DFT results

LDA run on NbW3Se8 (Pmm2), -1% biaxial strain in the (010) plane (remark: doubtful) finished: density of states within about 0.4 eV of the Fermi level = 0.270 states/eV per atom
r2SCAN run on Al3Cu2Ag (P2/m, No. 10) finished: density of states within about 0.2 eV of the Fermi level = 0.292 states/eV per atom
PBE run on Fe2TiO5 (Cmc21), +1.5% uniaxial strain along [100] finished: volume = 11.7 Å³/atom; vs experiment: unstrained Fe2TiO5 (C2/c): volume = 10.43 Å³/atom (diffraction)
PBEsol run on SnGaAu4 (R3, No. 146) finished: lattice constant a = 5.391 Å, lattice constant c = 13.24 Å, density = 14.59 g/cm³, mean distance to the nearest neighbour = 2.779 Å
r2SCAN run on MoIrSi (F-43m) (remark: without LO-TO splitting) finished: highest zone-center phonon frequency = 291 cm-1
r2SCAN run on GaInSe2 (I222, No. 23), (001) biaxial strain, ε = +3.6% finished: energy relative to the unstrained cell = 12.46 meV/atom, mean in-plane stress, positive in tension = 2.074 GPa
HSE06 run on In8P3As5 (Pm), Pm order with 42% unlike pairs (remark: doubtful: it includes the strain energy of another functional's geometry) finished: energy relative to the Amm2 order with 42% unlike pairs = 0.064 meV/atom
PBEsol0 run on AlInSc2N4 (P4/mmm, No. 123) finished: calculated smallest direct gap = 2.623 eV
r2SCAN run on Pd2Si (palladium silicide) (P6_3/mmc, No. 194), at a pressure of 1.5 GPa finished: lattice constant a = 4.157 Å, lattice constant c = 5.626 Å, density = 9.501 g/cm³, mean distance to the nearest neighbour = 2.527 Å, shortest distance from Pd to its first shell of neighbours = 2.400 Å, longest distance from Pd to its first shell of neighbours = 2.813 Å; vs experiment: Pd2Si (P-62m) at ambient pressure: density = 9.6 g/cm³
PBE run on NbHfSiGe (Pmmm), on the lattice of NbTiSiGe finished: density of states within about 0.2 eV of the Fermi level = 0.531 states/eV per atom, mean Fermi velocity = 5.443 10⁵ m/s
LDA run on ZrTiS4 (P-3m1, No. 164), (0001) biaxial strain, ε = -2.4% finished: energy relative to the unstrained cell = 12.75 meV/atom, mean in-plane stress, positive in tension = -4.598 GPa
PBEsol run on Al2GaInP4 (R3m, No. 160), (0001) biaxial strain, ε = -1% finished: volume = 21.2 Å³/atom
PBE run on GaScN2 (P4/mmm, No. 123), at a pressure of 12 GPa finished: volume = 10.2 Å³/atom
PBE run on In4GaAl2P7 (R3m), +3% uniaxial strain along [11-20] finished: volume = 24.3 Å³/atom
HSE06@PBE run on MoWTe4, 2D sheet, biaxial strain ε_∥ = -0.8% finished: electron affinity = 3.31 eV
PBE run on HfWN2 (P-6m2) finished: volume = 11.1 Å³/atom